Task: estimate the r2SCAN result for Mg2Zn3S3Te2 (R3m) (-1% uniaxial strain along [1-100]).
Answer: calculated lowest direct band-gap energy E_dir 1.068 eV

Q: What does LDA give for CsNaO (P4/nmm, tetragonal) (remark: doubtful: it relaxed to a cell whose proportions differ from the given one's by over 8%)?
A: The calculated lowest direct band-gap energy E_dir is 2.532 eV.

Task: estimate the HSE06 result for In4GaPAs4 (Imm2, orthorhombic) (-1.6% [010] uniaxial strain).
Answer: calculated lowest direct band-gap energy E_dir 0.601 eV, ΔE vs. the undeformed cell 1.973 meV per atom and axial stress under uniaxial loading (tensile positive) -1.483 GPa

Q: What does HSE06 give for In3SiCN3 (Pm, monoclinic)?
A: The calculated lowest direct band-gap energy E_dir is 1.855 eV.

Task: estimate the HSE06 result for cubic antiperovskite Na3SeH.
Answer: calculated lowest direct band-gap energy E_dir 3.975 eV

Q: What does rVV10 give for bcc sulfur hexafluoride (Im-3m, cubic) (at 4 GPa)?
A: The calculated lowest direct band-gap energy E_dir is 5.455 eV.

Task: estimate the LDA result for AlB4N5 (I-4m2, tetragonal) ((001) biaxial strain, ε = -2.25%).
Answer: calculated lowest direct band-gap energy E_dir 3.838 eV

Task: estimate the LDA result for Pb3CdS2Se2 (R3m, rhombohedral) (sheared by +3.6% between the [11-20] and [1-100] axes).
Answer: calculated lowest direct band-gap energy E_dir 0.273 eV

Task: estimate the HSE06 result for sodium hexafluoroniobate (Fm-3m, cubic) (with the lattice vectors of InNbF6).
Answer: calculated lowest direct band-gap energy E_dir 7.750 eV

Task: estimate the LDA result for wurtzite AlN (P63mc) (+1% uniaxial strain along [0001]).
Answer: calculated lowest direct band-gap energy E_dir 4.293 eV
Experiment gives unstrained AlN (2H, P63mc) a band gap of 6.2 eV (direct).

Q: What does HSE03 give for ScInS2 (R-3m, rhombohedral)?
A: The calculated lowest direct band-gap energy E_dir is 2.018 eV and the direction-averaged hole mass mh (harmonic mean) is 0.286 m_e.

Task: estimate the HSE06 result for Fr2NbOF5 (I4mm, tetragonal).
Answer: calculated lowest direct band-gap energy E_dir 6.304 eV

Task: estimate the r2SCAN+D3(BJ) result for silicon phosphide (P-3m1, trigonal).
Answer: calculated lowest direct band-gap energy E_dir 2.151 eV
Experimentally, SiP (Cmc21) has a band gap of 1.71 eV.

Task: estimate the PBEsol result for GaAl2N2P (Cm, monoclinic) (+2.4% biaxial strain in (100), no Poisson relaxation).
Answer: calculated lowest direct band-gap energy E_dir 0.260 eV

Task: estimate the r2SCAN result for HgZnTe2 (I-42d) (at 4.5 GPa).
Answer: calculated lowest direct band-gap energy E_dir 0.845 eV

Q: What does HSE06 give for Ba3CaO4 (Cmmm, orthorhombic)?
A: The calculated lowest direct band-gap energy E_dir is 3.162 eV.

Task: estimate the HSE12s result for BaAsO3 (Fm-3m, cubic).
Answer: calculated lowest direct band-gap energy E_dir 2.862 eV

Q: What does GW (G0W0@r2SCAN) give for calcium hexafluoroplumbate (Fm-3m, cubic) (at 4 GPa)?
A: The calculated lowest direct band-gap energy E_dir is 7.904 eV.

Q: What does GW (G0W0@HSE06) give for γ-indium monoselenide (-3% strain along [1-100], no Poisson relaxation)?
A: The calculated lowest direct band-gap energy E_dir is 1.823 eV.
In experiments on unstrained InSe (rhombohedral, R3m), the smallest direct gap is 1.35 eV.

Q: What does HSE06 give for CsLiPdH2 (I4mm, tetragonal)?
A: The calculated lowest direct band-gap energy E_dir is 1.164 eV.

Task: estimate the PBEsol+D3(BJ) result for barium trisulfide (Aea2, orthorhombic).
Answer: calculated lowest direct band-gap energy E_dir 0.867 eV
When BaS3 (P-421m) is measured, the optical gap is 2.6 eV (give or take 0.1, at room temperature, from a Tauc plot of transmittance, on a polycrystalline film).

Task: estimate the DD-RSH-CAM result for orthorhombic SiS2 (Ibam) (-1.5% uniaxial strain along [100], other dimensions held).
Answer: calculated lowest direct band-gap energy E_dir 5.510 eV

Q: What does DD-RSH-CAM give for Ba5SSe4 (Immm, orthorhombic)?
A: The calculated lowest direct band-gap energy E_dir is 3.542 eV.

Q: What does r2SCAN give for Mg2PbSnSe4 (P2/m, monoclinic) (with the lattice vectors of Mg2PbSnS4)?
A: The calculated lowest direct band-gap energy E_dir is 0.447 eV.